DFT results

CuAlCr2S6 [R3]
functional: GGA-PBE
total magnetic moment per atom: 0.41 μ_B/atom

Ca3NiTa2O9 [No. 164]
functional: PBE+U
total magnetic moment per atom: 0.13 μ_B/atom

Ni3Fe [No. 187]
functional: GGA-PBE
total magnetic moment per atom: 1.08 μ_B/atom
experiment: Fe0.25Ni0.75 (Pm-3m): saturation moment per atom = 1.22 μB (single crystal, 300 K, atomically ordered, volume magnetization)

BaCdMn2O6 [No. 187]
functional: DFT-LDA
total magnetic moment per atom: 0.58 μ_B/atom

Sc2AlRuO6 [No. 146]
functional: GGA-PBEsol
total magnetic moment per atom: 0.09 μ_B/atom

Cr3CoO6 [No. 7]
functional: PBE+U
total magnetic moment per atom: 0.30 μ_B/atom

FeGaO2Cl2, 2D sheet
functional: PBE+U
total magnetic moment per atom: 0.00 μ_B/atom

Pb2RuNbO6 [I4/m]
functional: DFT-LDA
total magnetic moment per atom: 0.10 μ_B/atom

VSe [No. 186]
functional: DFT-LDA
total magnetic moment per atom: 1.48 μ_B/atom

IrRu3 [No. 65], external pressure of 4 GPa
functional: LAK
total magnetic moment per atom: 0.89 μ_B/atom

FeCoO2 [P3m1], +1.5% uniaxial strain along [0001], other dimensions held
functional: GGA-PBEsol
total magnetic moment per atom: 1.75 μ_B/atom

Ce2BiO2 [No. 139], (100) in-plane biaxial strain of +3%
functional: GGA-PBE
total magnetic moment per atom: 0.24 μ_B/atom

PdNiAg2 [Pmmm], -0.8% biaxial strain in the (010) plane
functional: GGA-PBEsol
total magnetic moment per atom: 0.11 μ_B/atom

D022 VPt3 [I4/mmm], -3% uniaxial strain along [110]
functional: optB88-vdW
total magnetic moment per atom: 0.15 μ_B/atom
experiment: unstrained VPt3 (I4/mmm): saturation moment per atom = 0.025 μB (4.2 K, high-field magnetization to 150 kOe)

Cs2HfTiBr6 [No. 164]
functional: HSE
total magnetic moment per atom: 0.20 μ_B/atom

ErRh3C [No. 221]
functional: HSE
total magnetic moment per atom: 0.60 μ_B/atom

Sr3Fe2MoO9 [No. 12]
functional: PBE+U
total magnetic moment per atom: 0.33 μ_B/atom

CuMnSe2O6 [No. 14]
functional: PBE+U
total magnetic moment per atom: 0.40 μ_B/atom

ErHfC4 [No. 47], (010) in-plane biaxial strain of +1%
functional: GGA-PBEsol
total magnetic moment per atom: 0.40 μ_B/atom

Sc2MnGeTe5 [No. 156]
functional: DFT-LDA
total magnetic moment per atom: 0.54 μ_B/atom

CsKFe4As4 [No. 65]
functional: GGA-PBE
total magnetic moment per atom: 0.31 μ_B/atom

Mn2OSe [No. 166]
functional: GGA-PBE
total magnetic moment per atom: 2.02 μ_B/atom

MnPS3 [C2/m], -0.8% biaxial strain in the (001) plane
functional: rev-vdW-DF2
total magnetic moment per atom: 0.00 μ_B/atom

La8Rh2Co3 [No. 221]
functional: GGA-PBE
total magnetic moment per atom: 0.00 μ_B/atom